{"compound": "Fe5Mo3", "space_group": "Im-3m", "method": "PBEsol", "density of electronic states g(E) within roughly 0.2 eV on either side of the Fermi level [states/eV per atom]": 1.032, "spin polarization ratio near the Fermi energy [%]": 46.36, "largest atomic spin magnetic moment [Bohr magnetons]": 2.504}
{"compound": "InGa3Se2S2", "space_group": "P3m1", "system": "+2.4% biaxial strain in the (0001) plane", "method": "PBE+D3(BJ)", "total energy per atom referenced to zero strain [meV atom⁻¹]": 8.470, "average in-plane stress (tensile positive) [GPa]": 2.348}
{"compound": "PbCo2ZrO6", "space_group": "P4/mmm", "system": "on the lattice of BaCo2ZrO6", "method": "PBEsol", "remark": "doubtful", "net spin moment [μB/atom]": 0.03}
{"compound": "InGaSb2", "space_group": "Pmmn", "method": "PBE", "density of electronic states g(E) within roughly 0.2 eV on either side of the Fermi level [states/eV per atom]": 0.400}
{"compound": "BaSrHfTiO6", "space_group": "F-43m", "method": "r2SCAN", "formation energy [eV atom⁻¹]": -3.60}
{"compound": "SmNi10Si2", "space_group": "P4/nmm", "method": "PBE", "volume per atom [Å3/atom]": 12.1}
{"compound": "GaSc3N4", "space_group": "P-6m2", "method": "HSE06", "calculated minimum direct band gap [eV]": 2.302}
{"compound": "MnRu3", "space_group": "P4/mmm", "method": "PET-OMat-S (machine-learned potential)", "C44 [GPa]": 173.1, "VRH Poisson's ratio": 0.091, "polycrystalline longitudinal elastic wave velocity vl [km s⁻¹]": 5.193, "transverse wave speed cT in a polycrystalline solid [km s⁻¹]": 3.482, "Debye temperature from elastic constants [K]": 478.7}
{"compound": "Pb2NbSnO6", "space_group": "P4/mmm", "method": "SevenNet-l3i5 (machine-learned potential)", "volume per atom [Å3/atom]": 14.0}
{"compound": "YGa2AlN4", "space_group": "Pm", "system": "+1.6% biaxial strain in the (001) plane", "method": "HSE06@PBE", "calculated minimum direct band gap [eV]": 3.030}
{"compound": "CSi7", "space_group": "Cm", "system": "+1.5% biaxial strain in the (001) plane", "method": "GFN1-xTB (tight binding)", "density of electronic states g(E) within roughly 0.2 eV on either side of the Fermi level [states/eV per atom]": 0.044, "total energy per atom referenced to zero strain [meV atom⁻¹]": 4.616, "average in-plane stress (tensile positive) [GPa]": 2.542}
{"compound": "open-framework Si (Si24)", "space_group": "Cmcm", "observed": "Si (Fd-3m): volume = 20.02 Å³/atom (298 K, diffraction)", "method": "SCC-DFTB (tight binding)", "volume per atom [Å3/atom]": 22.0}